[r2SCAN+rVV10] SbOCl (space group P4/nmm, no. 129): volume = 18 Å³/atom [experiment: SbOCl (P21/c): volume 22.66 Å³/atom (diffraction)]
[PBE] half-Heusler TaFeSb: magnetic moment = 0.0 μB/atom
[r2SCAN] LiTcRu2Si2 (lithium technetium ruthenium silicide) (space group I4/mmm, no. 139): volume = 12 Å³/atom
[r2SCAN] C15 LaIr2: volume = 19 Å³/atom [experiment: volume 18.92 Å³/atom (diffraction)]
[r2SCAN] RbK3O2 (space group P-4m2): magnetic moment = 0.0 μB/atom
[PBE] D03 Fe3Co (space group Fm-3m, no. 225): largest atomic moment = 2.65 μB, magnetisation = 2.35 T, size of the spin polarisation at Fermi level = 18 %, lead of parallel spins over the best other order = 230 meV per magnetic atom [experiment: Fe3Co (phase not stated): saturation magnetisation 2.504 T (298 K)]
[r2SCAN] CaVOS2 (space group P-1, no. 2): density = 3.49 g/cm³, energy above competing phases = 78 meV/atom, cohesive energy = 5.12 eV/atom
[r2SCAN] KOH (space group Cmc21, no. 36): calculated least direct gap = 4.58 eV
[PBE] Mg7Ag (space group Im-3m): density = 2.68 g/cm³, energy above competing phases = 58 meV/atom, cohesive energy = 1.65 eV/atom, states at Fermi level = 0.40 per eV per atom
[HSE06] Y2Mo2O7 (yttrium molybdenum oxide) (space group Fd-3m, no. 227): calculated band gap = 0.9 eV
[HSE06] LaLuY2O6 (lanthanum lutetium yttrium oxide) (space group R3, no. 146): calculated least direct gap = 5.99 eV, density = 6.56 g/cm³
[PBE] LiP (lithium phosphide) (space group P21/c, no. 14): formation energy = -0.6 eV/atom
[r2SCAN+U] BiMnO(AsO4) (space group P-1, no. 2): calculated band gap = 2.8 eV
[LDA] BaHgSn (space group P63/mmc), compare: mixture: volume in LDA = 31.28 Å³ per atom, formation energy in LDA = -0.666 eV per atom [experiment: volume 33.17 Å³/atom (diffraction)]
[PBE] CrNi6Sb (chromium nickel antimonide) (space group Fm-3m, no. 225): formation energy = 0.0 eV/atom
[r2SCAN+U] CrTh(PO4)2 (space group P-1): calculated least direct gap = 2.25 eV